DFT results

GGA-PBEsol gives Au4Si (I-42m, tetragonal) (-3% [110] uniaxial strain) an atomic volume of 17 A^3/atom.
r²SCAN predicts that Hf2Ti2Ru (R-3m) has a minimum optical phonon frequency ω_min at the Γ point (imaginary modes negative) of 120.4 1/cm.
r²SCAN predicts that Ba6PtAg (Amm2, orthorhombic) (at the lattice parameters of Ca6PtAg) has a minimum optical phonon frequency ω_min at the Γ point (imaginary modes negative) of 32.27 1/cm.
r2SCAN+rVV10 gives ordered Hf0.5Ti0.5Ir3 (Fm-3m, cubic) a heat of formation of -0.8 eV atom⁻¹.
HLE16 predicts that AlN (P4_2/mnm, tetragonal) (-3% [110] uniaxial strain) has a calculated direct band gap of 4.807 eV. As measured, AlN (F-43m) has a smallest direct gap of 5.93 eV (film, spectroscopic ellipsometry).
HSE gives LaYCu2O4 (P-6m2, hexagonal) ((2+2) SL) a calculated band gap of 3.9 eV.
r²SCAN gives MgZn8 (I4/mmm, tetragonal) a near-Fermi-level density of states (DOS, window half-width ≈ 0.2 eV) of 0.283 states/eV per atom.
PET-MAD-S 1.6 (machine-learned potential) predicts that SrTe (P6_3/mmc, hexagonal) (external pressure of 6 GPa) has a minimum optical phonon frequency ω_min at the Γ point (imaginary modes negative) of 99.62 1/cm.
optB88-vdW gives PdNi2AgSn2 (Cmmm) (+2.4% biaxial strain in the (100) plane) an atomic volume of 19 A^3/atom.
SevenNet-0 (machine-learned potential) gives Ga3PNSb (Cm, monoclinic) (remark: doubtful: the cell and its end members may not have kept one structure) an energy of mixing ΔE_mix (reference states: Ga3P2Sb and Ga3N2Sb, both in space group Cm) of 111.3 meV/atom.
AFQMC predicts that NaClF2 (C2/m, monoclinic) has a cohesive energy per atom of 2.750 eV atom⁻¹.
PET-MAD-S 1.6 (machine-learned potential) gives Ag4SnSb (P4/mmm) (+1% biaxial strain in the (110) plane) a minimum optical phonon frequency ω_min at the Γ point (imaginary modes negative) of 39.31 1/cm.
PET-OMat-S (machine-learned potential) predicts that Ag4CaP2 (R-3m, rhombohedral) has a compression modulus of 69 GPa.
GGA-PBEsol gives CuGaTe2 (P-4m2) an atomic volume of 27 A^3/atom.
rVV10 predicts that InSbS3 (Cmc2_1, orthorhombic) (uniaxial [010] strain of +2.4%, laterally clamped) has a strain energy per atom of 1.746 meV/atom and a σ (uniaxial, tension positive) of 0.876 GPa.
GFN1-xTB (tight binding) gives In2Ga2AlP5 (R3m, rhombohedral) an atomic volume of 24 A^3/atom.